Computed values

DFT (PBE) predicts that zinc-blende GaAs (F-43m) (-3% uniaxial strain along [001]) (remark: without LO-TO splitting) has a top zone-centre optical mode of 261 cm^-1. Experiment gives unstrained GaAs (F-43m) a highest zone-centre phonon of 269 cm⁻¹ (far-infrared ellipsometry).
MACE-MPA-0 (machine-learned potential) gives C15 CaPd2 (Fd-3m) (at 4 GPa) (remark: without LO-TO splitting) a top zone-centre optical mode of 243 cm^-1.
PET-OMat-S (machine-learned potential) gives cubic NiAu4 (Im-3m, no. 229) (remark: without LO-TO splitting) a top zone-centre optical mode of 261 cm^-1.
GFN1-xTB (tight binding) gives Si4GeSn3 (Cm) (remark: without LO-TO splitting) a top zone-centre optical mode of 425 cm^-1.
PET-OMat-S (machine-learned potential) predicts that tetragonal Lu2CuGa8 (P4/mmm, no. 123) (remark: without LO-TO splitting) has a top zone-centre optical mode of 209 cm^-1.
DFT (PBEsol) gives cubic LaAlO3 (Pm-3m) (remark: without LO-TO splitting) a top zone-centre optical mode of 679 cm^-1.
PBE+D3(BJ) predicts that rhombohedral Cd2PI (R3m, no. 160) (remark: without LO-TO splitting) has a top zone-centre optical mode of 300 cm^-1.
DFT (PBEsol) gives B3 aluminum phosphide (at a pressure of 6 GPa) (remark: without LO-TO splitting) a top zone-centre optical mode of 468 cm^-1. Measurements on AlP (zincblende, F-43m) at ambient pressure find a zone-centre TO phonon of 54.5 meV.
SevenNet-l3i5 (machine-learned potential) gives monoclinic Cu2CdZnO4 (Pm, no. 6) (remark: without LO-TO splitting) a top zone-centre optical mode of 524 cm^-1.
SevenNet-l3i5 (machine-learned potential) gives CuAu-ordered GaAlN2 (P-4m2, no. 115) (remark: without LO-TO splitting) a top zone-centre optical mode of 703 cm^-1.
PBE+D3(BJ) gives AlCu2InO4 (P-3m1) (remark: without LO-TO splitting) a top zone-centre optical mode of 740 cm^-1.
DFT-LDA gives indium antimonide (remark: without LO-TO splitting) a top zone-centre optical mode of 180 cm^-1. In the lab, InSb (F-43m) shows a highest zone-centre phonon of 179.6 cm⁻¹ (zincblende, 300 K, polarized micro-Raman).
DFT (PBEsol) gives trigonal ZnCdSeTe (P3m1, no. 156) (remark: without LO-TO splitting) a top zone-centre optical mode of 206 cm^-1.
AM05 gives NiFeSb (F-43m) (remark: not the ground state; without LO-TO splitting) a top zone-centre optical mode of 240 cm^-1.
DFT (PBEsol) predicts that AuCu I (under biaxial strain of +2% in the (001) plane) (remark: without LO-TO splitting) has a top zone-centre optical mode of 213 cm^-1.
r2SCAN meta-GGA predicts that ScInAl2N4 (P4/mmm) (remark: without LO-TO splitting) has a top zone-centre optical mode of 774 cm^-1.
Tersoff (force field) gives GeSi3 (C2/m) (at 2 GPa) (remark: without LO-TO splitting) a top zone-centre optical mode of 545 cm^-1. When Si0.75Ge0.25 (diamond-type random alloy, Fd-3m) is measured, the highest zone-centre phonon is 502 cm⁻¹ (film, 300 K, Raman scattering).
GFN1-xTB (tight binding) gives cubic Ga3AlN4 (P-43m, no. 215) (under biaxial strain of -0.8% in the (001) plane) (remark: without LO-TO splitting) a top zone-centre optical mode of 481 cm^-1.
DFT (PBEsol) gives TiSiO4 (F-43m) (remark: without LO-TO splitting) a top zone-centre optical mode of 1070 cm^-1.
PET-MAD-S 1.6 (machine-learned potential) gives tetragonal Al4PSb3 (P-4m2, no. 115) (+4.5% shear deformation between [001] and [110]) (remark: without LO-TO splitting) a top zone-centre optical mode of 386 cm^-1.
MACE-MPA-0+D3(BJ) (machine-learned potential) predicts that rhombohedral NaLiTaNbO6 (R3, no. 146) (remark: without LO-TO splitting) has a top zone-centre optical mode of 912 cm^-1.
r2SCAN meta-GGA gives cubic Cd3GaC (Pm-3m, no. 221) (remark: without LO-TO splitting) a top zone-centre optical mode of 418 cm^-1.
PET-OMAD-S (machine-learned potential) predicts that tetragonal CoNiAl2 (P4/mmm, no. 123) (remark: without LO-TO splitting) has a top zone-centre optical mode of 373 cm^-1.
DFT (PBEsol) gives cubic AgCu2Al (F-43m, no. 216) (remark: without LO-TO splitting) a top zone-centre optical mode of 264 cm^-1.